First-principles data

| formula | space group | case | method | remark | result | measured |
|---|---|---|---|---|---|---|
| Ca2 Hf1 O6 Zr1 | Fm-3m | - | DFT (PBEsol) | - | formation energy from the elements -3.29 eV atom⁻¹ | - |
| Al1 K1 O6 Sn2 | P4/mmm | - | MACE-MPA-0 (machine-learned potential) | - | formation energy from the elements -1.47 eV atom⁻¹ | - |
| Bi1 O6 Pb2 Ta1 | P4/mmm | pressurized to 6 GPa | DFT (PBEsol) | - | DOS within ~0.2 eV of EF 0.204 states/eV per atom | - |
| Pt2 S3 Se3 Ti1 | - | ultrathin sheet | DFT-LDA | doubtful | ionization potential 5.64 eV | - |
| C5 Pb1 Si5 Sn1 | P3m1 | - | DFT-LDA | - | DOS within ~0.4 eV of EF 0.126 states/eV per atom | - |
| Mg1 O2 Zn1 | R3m | biaxial ε∥ = +0.8%, (0001) plane | rigid-ion Morse (force field) | - | elastic strain energy 1.117 meV atom⁻¹; average in-plane stress (tensile positive) 1.851 GPa | - |
| Al2 Ga1 In1 O6 | P-6m2 | pressurized to 6 GPa | DFT (PBEsol) | - | cell length a 3.225 Å; c 11.74 Å; calculated density 5.256 g/cm³; mean distance to the closest neighbouring atom 1.956 Å; average nearest-neighbor distance at the 6-coordinate Al site 2.050 Å | - |
| C14 Laves phase TiFe2 | - | biaxial ε∥ = -0.8%, (0001) plane | PET-OMat-S (machine-learned potential) | - | average volume per atom 12.5 Å³/atom | unstrained TiFe2 (P63/mmc): volume 13.00 Å³/atom (diffraction) |